Computed values

At the HSE06 level, tetragonal MgPbHg2Te4 in No. 121 shows a volume of 38 Å³/atom.

In the lab, CoIn2 (Fddd) at ambient pressure shows a volume of 18.46 Å³/atom (diffraction). According to r²SCAN+rVV10, CoIn2 in Fddd (at 2.5 GPa) has a volume of 17 Å³/atom.

According to SevenNet-l3i5 (machine-learned potential), Sc4Co2NiZn in R-3m has a volume of 16 Å³/atom.

According to PBEsol, HfZrTiN3 in P21/m has a volume of 11 Å³/atom.

Measurements on TiSe2 (P-3m1) find a volume of 21.80 Å³/atom (diffraction). At the LDA level, rhombohedral TiSe2 in No. 166 shows a volume of 21 Å³/atom.

Measurements on unstrained SiC (8-layer polytype, P63mc) find a volume of 10.34 Å³/atom (diffraction). According to GFN1-xTB (tight binding), 8H-SiC in P63mc (-2.4% biaxial strain in the (11-20) plane) has a volume of 11 Å³/atom.

In experiments on unstrained In6S7 (P21/m), the volume is 22.86 Å³/atom (diffraction). At the PBEsol level, In6S7 in P21/m (-2.25% biaxial strain in the (010) plane) shows a volume of 22 Å³/atom.

According to r2SCAN, tetragonal Ru2Mo2Si3Ge in No. 99 has a volume of 13 Å³/atom.

At the PBEsol level, Y5Mo2Se12 in C2/m shows a volume of 25 Å³/atom.

Measurements on unstrained CuFeO2 (R-3m) find a volume of 11.41 Å³/atom (diffraction). According to MACE-MPA-0 (machine-learned potential), CuFeO2 in C2/m (+2.4% biaxial strain in the (001) plane) (remark: doubtful) has a volume of 12 Å³/atom.

According to r²SCAN+D3(BJ)-ATM, monoclinic Pt3Si ((100) in-plane biaxial strain of -2%) has a volume of 15 Å³/atom.

At the optPBE-vdW level, triclinic SrAg2SnS3Se in No. 1 (uniaxial strain ε = +0.75% along [010]) shows a volume of 26 Å³/atom.